Computed values

Compound & Symmetry & Functional & Remark & V/N [Å^3/atom] & observed \\
\hline
Mg2HgZnO4 & Amm2 & DFT-r2SCAN & - & 14 & - \\
MgZnO2 & P3m1 & AM05 & - & 12 & - \\
Pb$_2$MoWO$_8$ & I$\bar{4}$ & PET-OMAD-S (machine-learned potential) & - & 15 & - \\
scheelite LaNbO$_4$ & - & DFT-PBEsol & - & 14 & LaNbO4 (C2/c): volume 13.95 Å³/atom (diffraction) \\
LaMnSi$_2$ & Cmcm & SevenNet-l3i5 (machine-learned potential) & - & 19 & volume 18.86 Å³/atom (293 K, diffraction) \\
ordered K$_{0.5}$Na$_{0.5}$I & R$\bar{3}$m & DFT-PBEsol & - & 38 & - \\
InSb & Pmmn & PET-MAD-S 1.6 (machine-learned potential) & doubtful & 28 & InSb (F-43m): volume 33.85 Å³/atom (diffraction) \\
NbVO$_5$ & Cm & DFT-r2SCAN & - & 13 & - \\